Calculated properties

Crystal; Symmetry; System; Theory; Remark; Result; experiment
Ti3P-type Nb3Si; P42/n; -; DFT-r2SCAN; -; "spectral width of the hyperbolic region 0.00 eV; chroma in the L*a*b* color space 2; color coordinate L* 80; colour coordinate a* 1; CIE b* 2; minimum ħω_p over polarizations 1.96 eV"; -
SrMg3SiN4; Cm, #8; -; DFT-HSE06; -; "calculated minimum vertical gap between the valence and conduction bands 3.09 eV; calculated Eg (with SOC) 3.07 eV; ρ_calc 3.61 g cm⁻³; formation energy with respect to competing phases 105 meV/atom"; SrMg3SiN4 (tetragonal, UCr4C4-type, I41/a): optical gap = 3.9 eV
Sc2C; P-3m1, #164; -; DFT-r2SCAN; -; "ρ_calc 3.13 g cm⁻³; formation energy with respect to competing phases 26 meV/atom; cohesive energy per atom 5.78 eV/atom; N(EF) 0.44 per eV per atom"; -
pyrochlore Mn2In2O7; -; -; r2SCAN+U; -; bulk modulus B 219 GPa; bulk modulus = 240 GPa (powder, high-pressure X-ray diffraction)
ScHfTi6N8; Fm-3m, #225; -; DFT-r2SCAN; -; volume 10.0 Å³/atom; -
Ag2HgSiSe4; I-4, #82; -; DFT-HSE06; -; calculated bandgap 1.33 eV; -
In5As3Se3; Pmm2, #25; -; r2SCAN+rVV10; -; bulk modulus B 39 GPa; -
Zn2SiS4; I-42m, #121; temperature: 300; Boltzmann equation in PET-MAD, on a structure that the potential relaxed and DFT didn't; -; "MLIP-BTE fraction of phonon thermal conductivity arising from intermode tunneling at 300 K 0.70 %; 4-phonon scattering normalised by total scattering for heat-transporting modes at 300 K (phonon Boltzmann equation, MLFF) 9.3 %; phonon MFP at 50% of cumulative κL at 300 K from the Boltzmann transport equation with an MLIP 156.1 nm; 300 K lattice thermal conductivity (LTC) along a from the Peierls–Boltzmann equation using a machine-learned potential 11.21 W m-1 K-1; MLIP-BTE κl ∥ b at 300 K 11.21 W m-1 K-1; κL,c(300 K) from MLIP + phonon BTE 15.54 W m-1 K-1"; -
MgCdZn2S4; I-42m, #121; -; r2SCAN+rVV10; -; bulk modulus B 71 GPa; -
Sc3C2; R-3m, #166; -; r2SCAN+rVV10, from the optical spectrum; -; intraband plasma energy ħω_p 2.04 eV; -
cubic double perovskite Ba2ScTaO6; -; temperature: 300; DFT-HSE06; -; component of the lattice thermal conductivity tensor along c at 300 K (DFT-HSE06, BTE) 6.92 W m-1 K-1; -
BiSb2Se4; R-3m; -; r2SCAN+rVV10; -; magnetic moment 0.00 Bohr magnetons per atom; -
SrCaFeO3Cl; P4/nmm, #129; -; DFT-r2SCAN; -; volume 14.9 Å³/atom; -
chalcopyrite CuGaS2; I-42d; -; AMSET without the carriers' screening of phonons (r2SCAN's bands fitted to HSE06's, with spin-orbit coupling); -; "electron mobility at 600 K (AMSET) 156 cm²/Vs; n-type PF_max at 600 K calculated with AMSET 6.2 μW/(cm K²); n-type Seebeck coefficient S (10¹⁹ cm⁻³, 600 K, AMSET) -191 uV/K; ZT at optimal n-type doping (T = 600 K, assumed κL) 0.30; AMSET-calculated n-type mobility at 600 K along the axis with the second-highest mobility 152 cm²/Vs; polar optical phonon scattering rate of electrons in the pure crystal at 600 K 46.7 per ps"; -
Cd2ZnO3; Imm2, #44; -; DFT-r2SCAN; -; calculated bandgap 0.19 eV; -
rock salt RbI; -; -; DFT-r2SCAN; -; ion-clamped dielectric constant (r²SCAN) 2.70; electronic permittivity = 2.59 (rocksalt, long-wavelength electronic)
ZnBeO2; I-42d, #122; -; DFT-r2SCAN; -; "κL along a at 300 K (BTE, r2SCAN) 28.16 W m-1 K-1; BTE-calculated b-direction phonon thermal conductivity κph at 300 K in r2SCAN 28.16 W m-1 K-1; c-axis lattice thermal conductivity at 300 K from the Boltzmann transport equation with r2SCAN 23.44 W m-1 K-1; MFP below which phonons contribute 50% of κ_lat at 300 K (r²SCAN, BTE) 154.5 nm; isotopically pure average lattice thermal conductivity at 300 K (r2SCAN, BTE) 28.13 W m-1 K-1; 4ph scattering rate Γ_4ph normalised by the total rate for heat-carrying modes at 300 K (BTE with r2SCAN force constants) 4.0 %"; -
Sc2RuIr; Fm-3m; -; DFT-r2SCAN; -; volume 16.4 Å³/atom; -
MnCoB; Fmmm, #69; -; DFT-r2SCAN; -; magnetic moment 0.63 Bohr magnetons per atom; -
HfTi2O6; P42/mnm; -; HSE06, on the structure from r2SCAN; -; HSE06 electronic dielectric constant 5.32; -
simple cubic As; -; -; r2SCAN+rVV10, with independent particles; -; "248 nm k value of the film 2.34; Re(ñ) of the film at 248 nm 0.14"; -
Zr2Pd2Au (100); Cmcm, #63; -; DFT-r2SCAN; -; specific surface energy 1.85 J m-2; -
pyrite-type PtP2; -; -; DFT-r2SCAN; -; heat of formation -0.79 eV/atom; -
Ag2NiF6 (102); P4_2/mnm, #136; -; DFT-r2SCAN; -; vacuum work function 6.82 eV; -
TaMo2Be2; P4/mbm, #127; -; DFT-r2SCAN; -; bulk modulus B 224 GPa; -
La3InTe6; Pnnm; -; DFT-HSE06; -; "calculated minimum vertical gap between the valence and conduction bands 0.84 eV; calculated Eg (with SOC) 0.59 eV"; -
Cd2Mn3O8; C2/m, #12; -; DFT-HSE06; with a line 85% as strong at 500 cm⁻¹; position of the strongest IR peak (HSE06) 419 cm⁻¹; -
BaGd2NiO5; Immm; -; Boltzmann equation in r2SCAN+U; without scattering by spins; "r2SCAN+U anisotropy ratio (max/min) of the lattice thermal conductivity at 300 K 1.63; smallest principal value of the r2SCAN+U lattice thermal conductivity tensor at 300 K 2.30 W m-1 K-1; average lattice thermal conductivity at 300 K from the Boltzmann transport equation with r2SCAN+U 2.98 W m-1 K-1"; -
low-temperature monoclinic BiPO4; -; -; r2SCAN+rVV10; -; volume 12.2 Å³/atom; BiPO4 (P21/m): volume = 13.44 Å³/atom (diffraction)
SrNi2As2; I4/mmm, #139; -; r2SCAN, with independent particles; -; "193 nm k value of the film 1.27; Re(ñ) of the film at 193 nm 1.80"; -
Sc2Cu5Al5; Pmmm; -; DFT-r2SCAN; -; magnetic moment 0.00 Bohr magnetons per atom; -
Ca2ScNbO6; P2_1/c, #14; -; DFT-r2SCAN; -; κL along the highest-κ direction at 300 K (r2SCAN, BTE) 5.24 W m-1 K-1; -